Computed values

Q: What does r²SCAN give for PdHfLi in P4/nmm?
A: The volume is 17.1 Å³ per atom.

Task: estimate the r²SCAN result for CdCu2SiSe2S2 in C2.
Answer: volume 20.7 Å³ per atom

Q: What does r²SCAN give for ReSc6O12 in R-3?
A: The volume is 11.3 Å³ per atom.

Task: estimate the r²SCAN result for Ga2Ti6N in P4/mmm.
Answer: volume 14.8 Å³ per atom

Q: What does r²SCAN give for Zr5Si2As2 in Cmce?
A: The volume is 19.1 Å³ per atom.

Q: What does r2SCAN+rVV10 give for Sr2Ca2Sb2O in I4/mmm?
A: The volume is 27.4 Å³ per atom.

As measured, La3Se4 (I-43d) has a volume of 26.45 Å³/atom (diffraction).
Q: What does r²SCAN give for Th3P4-type La3Se4?
A: The volume is 26.9 Å³ per atom.

Q: What does r²SCAN give for LaCuAl6 in P4/mmm?
A: The volume is 19.1 Å³ per atom.